Computed values

trigonal Hg4Zn2S3Se3 (P3m1, trigonal), ε_biax = -0.75% in the (0001) plane / r2SCAN meta-GGA / E_strained − E_unstrained: 0.787 meV per atom / mean in-plane normal stress in the tension-positive convention: -0.665 GPa
monoclinic BiScS3 (P21/m, monoclinic) / r2SCAN meta-GGA / volume: 26 Å³/atom
trigonal Ni2Ga2Sn (P-3m1, trigonal) / RPA@r2SCAN / formation energy per atom: -0.3 eV atom⁻¹
AgIn (Amm2) / MS-PBEl (remark: doubtful: it includes the strain energy of another functional's geometry) / formation energy per atom: 0.0 eV atom⁻¹
orthorhombic Mg2AsN3 (Cmc21, orthorhombic) / evGW@r2SCAN / calculated direct gap Eg,dir: 5.127 eV
hexagonal Zr2N2Se (P63/mmc, hexagonal), ε_biax = +1% in the (0001) plane / HSE06 hybrid DFT / calculated band gap Eg: 1.2 eV
orthorhombic ordered BaMgSe0.5S1.5 (Pmm2, orthorhombic) / r2SCAN meta-GGA / a: 4.286 Å / unit cell dimension b: 5.091 Å / c: 9.631 Å / D_calc: 3.938 g/cm3 / mean NN distance: 2.690 Å / min. Mg–1NN distance: 2.478 Å
2H-Si0.5Ge0.5, at 1 GPa / HSE06 hybrid DFT (remark: without LO-TO splitting) / highest optical phonon frequency at Γ: 424 cm⁻¹; vs experiment: Si0.5Ge0.5 (diamond-type random alloy, Fd-3m): highest zone-centre phonon 490 cm⁻¹ (film, 300 K, Raman scattering)
Cs2LiInF6 (P-3m1) / HSE06 hybrid DFT / lowest zone-centre optic mode frequency (negative when imaginary): 38.94 cm⁻¹
tetragonal HfPdAl2 (P4/mmm, tetragonal) / HSE06 hybrid DFT / DOS within ~0.2 eV of EF: 0.328 states/eV per atom / average electron speed at the Fermi level: 7.595 10⁵ m/s / polycrystalline shear modulus in the Voigt-Reuss-Hill approximation: 70.13 GPa / polycrystalline Young's modulus (Hill): 179.1 GPa / elastic tensor component C11: 212.2 GPa / elastic tensor component C12: 105.4 GPa
YScTa (I4mm) / DFT (PBEsol) / lowest zone-centre optic mode frequency (negative when imaginary): 89.13 cm⁻¹
monoclinic CsGaTe2 (C2, monoclinic) / DFT (PBEsol) / calculated direct gap Eg,dir: 1.628 eV